DFT results

- alpha-AgGaO2 [R-3m], Fe substituting for Ga, 1 in 13: GW (G0W0@r2SCAN) theoretical maximum bandgap in the neighbourhood of the Fermi energy 2.033 eV, theoretical E_LUMO − E_HOMO 2.033 eV; vs experiment: undoped AgGaO2 (3-layer polytype, R-3m): band gap = 2.5 eV (powder, diffuse reflectance)
- InGa5AlAs7 [R3m], neutral vacant gallium site (site 2 of 5), 42-atom supercell: HSE06 (remark: doubtful: a hybrid seldom loses a moment, so this one has probably kept a false state from its start) theoretical maximum bandgap in the neighbourhood of the Fermi energy 0.483 eV, theoretical E_LUMO − E_HOMO 0.000 eV, total magnetic moment per cell 0.000 μB, maximum local spin moment 0.003 μB
- Na2BeS2 [C2/c]: LDA theoretical maximum bandgap in the neighbourhood of the Fermi energy 3.220 eV, theoretical E_LUMO − E_HOMO 3.220 eV
- Cd2Zn3Se5 [R3m]: HLE16 theoretical maximum bandgap in the neighbourhood of the Fermi energy 1.990 eV, theoretical E_LUMO − E_HOMO 1.990 eV
- RbBaRhF6 [F-43m]: HSE06 theoretical maximum bandgap in the neighbourhood of the Fermi energy 4.642 eV, theoretical E_LUMO − E_HOMO 4.642 eV
- Al2O3 [Pbcn], Au substituting for Al, 1 in 16: r2SCAN theoretical maximum bandgap in the neighbourhood of the Fermi energy 2.905 eV, theoretical E_LUMO − E_HOMO 1.113 eV; vs experiment: undoped Al2O3 (phase not stated): band gap = 9.0 eV
- alpha-As2Te3 [C2/m], Zn substituting for As (6-fold site), 1 in 12: HSE06 theoretical maximum bandgap in the neighbourhood of the Fermi energy 0.803 eV, theoretical E_LUMO − E_HOMO 0.000 eV; vs experiment: undoped As2Te3 (monoclinic, C2/m): band gap = 1.0 eV (0 K)
- ordered Cd0.5Hg0.375Zn0.125S [Pm], indium on the mercury site (site 3 of 3), 16.7% In substitution: HSE06 theoretical maximum bandgap in the neighbourhood of the Fermi energy 1.286 eV, theoretical E_LUMO − E_HOMO 0.000 eV
- GeSi2 [I41/amd], neutral hydrogen in an interstitial position, 30-atom supercell: HSE06 theoretical maximum bandgap in the neighbourhood of the Fermi energy 0.843 eV, theoretical E_LUMO − E_HOMO 0.000 eV
- nickel(II) oxide (NiO) [R-3m], rhenium on the nickel site, site fraction 1/14: DD-RSH-CAM (remark: doubtful: the moment doesn't fit the electron count, so bands are partly filled on this k-mesh) theoretical maximum bandgap in the neighbourhood of the Fermi energy 3.758 eV, theoretical E_LUMO − E_HOMO 0.000 eV, total magnetic moment per cell 0.750 μB, maximum local spin moment 1.770 μB; vs experiment: undoped NiO (R-3m): band gap = 3.5 eV (4 K, optical reflectivity)
- RbScHgBr6 [P312], neutral vacant bromine site, 27-atom supercell: HSE12s theoretical maximum bandgap in the neighbourhood of the Fermi energy 1.831 eV, theoretical E_LUMO − E_HOMO 0.835 eV, total magnetic moment per cell 1 μB, maximum local spin moment 0.416 μB
- Ni2Mo3O8 [P63mc], antimony on the molybdenum site, site fraction 1/6: mTASK theoretical maximum bandgap in the neighbourhood of the Fermi energy 0.488 eV, theoretical E_LUMO − E_HOMO 0.488 eV; vs experiment: undoped Ni2Mo3O8 (polar hexagonal A2Mo3O8 (kamiokite type), P63mc): band gap = 1.7 eV (single crystal, optical transmittance)
- BaMgTe2O7 [Ama2], arsenic on the oxygen site (site 1 of 5), site fraction 1/28: evGW0@r2SCAN theoretical maximum bandgap in the neighbourhood of the Fermi energy 2.246 eV, theoretical E_LUMO − E_HOMO 2.246 eV
- RbNa2H3 [Immm]: TASK theoretical maximum bandgap in the neighbourhood of the Fermi energy 5.562 eV, theoretical E_LUMO − E_HOMO 5.562 eV
- MgCd5S4Te2 [Cm], neutral vacant sulfur site (site 2 of 4), 36-atom supercell: M06-2X theoretical maximum bandgap in the neighbourhood of the Fermi energy 4.340 eV, theoretical E_LUMO − E_HOMO 4.340 eV
- cinnabar-type mercuric selenide: DD-PBE0 theoretical maximum bandgap in the neighbourhood of the Fermi energy 1.367 eV, theoretical E_LUMO − E_HOMO 1.367 eV; vs experiment: HgSe (F-43m): band gap = 0.0 eV (zero-gap material)